Simulation summary

| formula | symmetry | system | measured | functional | remark | volume [Å³ per atom] |
|---|---|---|---|---|---|---|
| monoclinic Au2Ti | P2/m | - | Au2Ti (I4/mmm): volume = 16.74 Å³/atom (diffraction) | r²SCAN | - | 17.2 |
| MgHg2Zn2Se5 | I-4m2 | - | - | r²SCAN | - | 26.0 |
| eta-Mn3N2 | I4/mmm | biaxial ε_∥ = +3%, (001) plane | - | PBEsol | - | 9.7 |
| CdGe2Br6 | C2/m | - | - | LDA | - | 27.4 |
| Mg2Pd3Sn | C2/m | - | - | r²SCAN | - | 16.4 |
| tetragonal Ba4Se3Te | I4/mmm | +1% [110] uniaxial strain | - | WC | - | 37.2 |
| CsRbTe | P4/nmm | - | - | r²SCAN | - | 55.9 |
| monoclinic InGaBAlSb4 | Pm | - | - | r²SCAN | - | 27.7 |
| B31 NiSi | - | biaxial ε_∥ = -1%, (100) plane | unstrained NiSi (Pnma): volume = 12.10 Å³/atom (diffraction) | GFN1-xTB (tight binding) | doubtful: it relaxed to a cell whose proportions differ from the given one's by over 8% | 13.8 |
| MoWGe4 | Cmmm | at 9 GPa | - | WC | - | 14.3 |
| In3Cr2NiO6 | C2/m | - | - | PET-OMat-S (machine-learned potential) | not the ground state | 13.2 |
| Ti3InN | Pm-3m | +3% uniaxial strain along [001] | - | SCAN | - | 14.6 |
| cubic AgPdYCa | F-43m | - | - | HSE06 | - | 23.1 |
| rhombohedral ZnNi3CuHf | R3m | - | - | HSE06 | - | 12.9 |
| tetragonal Nb2CuSb3 | P-4m2 | -1.5% [001] uniaxial strain | - | PBEsol | - | 19.2 |
| orthorhombic Al3InP3As | Amm2 | - | - | PBEsol | - | 22.2 |
| monoclinic Nb2SrO6 | C2/m | - | Nb2SrO6 (P21/c): volume = 13.18 Å³/atom (diffraction) | HSE06 | - | 14.7 |
| monoclinic GaNb5 | P2/m | - | - | PET-MAD-S 1.6 (machine-learned potential) | - | 17.6 |
| tetragonal MoNbN | P4/nmm | biaxial ε_∥ = -1%, (001) plane | - | vdW-DF3-opt2 | - | 12.2 |
| monoclinic ZrInCsF6 | C2 | - | - | PET-MAD-S 1.6 (machine-learned potential) | - | 23.2 |
| monoclinic NbHf | P2_1/m | - | - | HSE06 | - | 20.2 |
| KRbPdO2 | C2/m | - | - | HSE06 | - | 17.2 |
| TiRh3 | P63/mmc | - | TiRh3 (Pm-3m): volume = 13.96 Å³/atom (diffraction) | r²SCAN | - | 14.0 |
| trigonal GaCsSbH | P3m1 | - | - | LDA | - | 26.4 |